First-principles data

Mn2Sb in P4/nmm, tetragonal, (100)-oriented surface, film 3.9 angstroms in thickness / r2SCAN meta-GGA (remark: not the ground state) / density of states N(E) averaged over approximately EF ± 0.2 eV 0.538 states/eV per atom / spin polarisation of the electronic states near the Fermi level -23.35 % / largest single-site spin moment (m_max) 3.776 μ_B
TaWS2Se2 in Pm, monoclinic, ultrathin sheet, 2L / PBE+D3(BJ) / density of states N(E) averaged over approximately EF ± 0.2 eV 0.496 states/eV per atom
InGaS2 in P-6m2, hexagonal, point defect Cd_{In}, dopant: Cd, 25% / r²SCAN+D3(BJ) (remark: doubtful) / M_tot per cell 0.219 μ_B / largest single-site spin moment (m_max) 0.045 μ_B
TaNbW2S8, point defect Cl_{S} (next to 1 Nb, 1 Ta and 1 W) in a sheet, substitution level 1/24 / r²SCAN+SOC / density of states N(E) averaged over approximately EF ± 0.4 eV 0.340 states/eV per atom
Rb3Ge3Br2ClI6 in Cm, monoclinic / DFT (PBEsol) / volume 37 Å^3/atom
PtNiCuAl3 in P4mm, (110) surface, 4.2 Å film / DFT (PBEsol) / surface energy 1.4 J m⁻²
ScInN2 in I41/amd, tetragonal, (001)-oriented surface, film 9.1 angstroms in thickness / DFT (PBEsol) / mean nearest-neighbour (NN) spacing 2.209 angstrom / extent of the slab's atomic coordinates along the surface normal 6.892 angstrom / smallest interatomic separation 2.114 angstrom
Al2Cd in I4/mmm, tetragonal / DFT (PBE) / ΔHf 0.1 eV per atom
CoNiCu2Al6 in P3m1 / DFT (PBEsol) / density of states N(E) averaged over approximately EF ± 0.2 eV 0.227 states/eV per atom / Hill shear modulus 88.42 GPa / Young's modulus (Voigt–Reuss–Hill average) 216.7 GPa / elastic constant C11 244.9 GPa / elastic constant C12 87.62 GPa / elastic constant C13 55.80 GPa
Nb2S3Se in P3m1, trigonal / optB88-vdW (remark: doubtful) / density of states N(E) averaged over approximately EF ± 0.4 eV 0.696 states/eV per atom
NaBiS2 in R-3m, (11-20) surface, 8.0 Å film / HSE06@PBE / theoretical band gap Eg 2.5 eV; vs measured: NaBiS2 (alloy, Fm-3m): band gap 1.4 eV (nanostructure, optical absorption)
trigonal Cr2K3NaO8, substitutional Rb impurity at the K site (14-fold site), 1 in 6 / r2SCAN meta-GGA / substitutional energy 0.1 eV